Calculated properties

* nitrogen (N) (C2/m, no. 12), at a pressure of 1 GPa: rev-vdW-DF2 calculated min. direct gap 7.091 eV [measured: N2 (Pa-3): optical gap 8.5 eV (film, 6 K, VUV absorption)]
* WO3 (Pm-3m), +3% shear strain between [110] and [001]: r2SCAN0 calculated min. direct gap 3.719 eV [measured: unstrained WO3 (P21/c): smallest direct gap 3.5 eV (direct optical gap, photoelectrochemical)]
* Y2Sr2O2S3 (C2/m, no. 12), with the lattice vectors of Sr2Bi2O2S3: hybrid DFT (HSE06) calculated min. direct gap 3.481 eV
* Bi3AgO6 (P2/m, no. 10), with the lattice vectors of CuBi3O6: B3LYP calculated min. direct gap 2.017 eV
* Mg3Zn4S5Se2 (R3m): DFT (r2SCAN) calculated min. direct gap 2.465 eV
* BeMgLi2N2 (R3m, no. 160): DFT (r2SCAN) calculated min. direct gap 3.631 eV
* SbSe2 (C2/m, no. 12), (001) plane strained biaxially by +1%: GW (G0W0@r2SCAN) calculated min. direct gap 1.366 eV
* Rb3ReO4 (Imm2), on the lattice of Cs3ReO4: DFT (PBEsol) calculated min. direct gap 1.748 eV
* CH4N2O (P4/nmm, no. 129): DFT (PBEsol) calculated min. direct gap 4.982 eV
* ordered In0.25Ga0.75As0.25Sb0.75 (Amm2, no. 38): Hartree-Fock (remark: doubtful) calculated min. direct gap 5.925 eV
* C6H4F4Br2P2 (P-1, no. 2), at a pressure of 3 GPa: HSE06+D3 calculated min. direct gap 3.742 eV
* Sb4Ta2O11 (P-1, no. 2), (001) plane strained biaxially by -1.5%: r2SCANh calculated min. direct gap 3.650 eV
* TaAuLi2Se2S2 (Fmm2, no. 42): r2SCAN0 calculated min. direct gap 2.885 eV
* ordered Zr0.6Ti0.4Se2 (C2/m, no. 12): HSE06+D3(BJ) calculated min. direct gap 0.637 eV
* H-type La2Si2O7 (P-1), -0.8% uniaxial strain along [010]: hybrid DFT (HSE06) calculated min. direct gap 6.919 eV
* scheelite-type yttrium orthovanadate: hybrid DFT (HSE06) calculated min. direct gap 4.488 eV, hole effective mass (harmonic mean over directions) 2.331 mₑ [measured: YVO4 (I41/amd): optical gap 4.0 eV (approximate absorption edge)]
* NbCuO3 (P21/c, no. 14), (001) plane strained biaxially by -1%: GW (G0W0@r2SCAN) calculated min. direct gap 1.317 eV, median photon energy of the optical transitions 4.879 eV [measured: unstrained NbCuO3 (C2/m): smallest direct gap 2.09 eV (powder, diffuse reflectance)]
* PbAg2SiSe2Te2 (C2, no. 5): hybrid DFT (HSE06) calculated min. direct gap 1.630 eV
* CaAs (P-62m, no. 189): hybrid DFT (HSE06) calculated min. direct gap 1.593 eV
* indium niobate (InNbO4) (P2/c, no. 13): hybrid DFT (HSE06) calculated min. direct gap 4.941 eV
* CdMg2S2Te (Cmc21, no. 36): DFT (LDA) calculated min. direct gap 2.062 eV
* HgCsN3O6 (R3, no. 146), (0001) plane strained biaxially by -4.5%: hybrid DFT (HSE06) calculated min. direct gap 3.880 eV, strain energy E_s 10.63 meV/atom, average in-plane stress (tensile positive) -2.288 GPa
* C14H4Te12 (P-1), at 1.5 GPa: r2SCAN+rVV10 (remark: doubtful: the gap is so narrow that the bands may be crossed or inverted) calculated min. direct gap 0.425 eV
* C14H10N4O4 (P-1, no. 2), at a pressure of 1 GPa: HSE06+D3 calculated min. direct gap 4.213 eV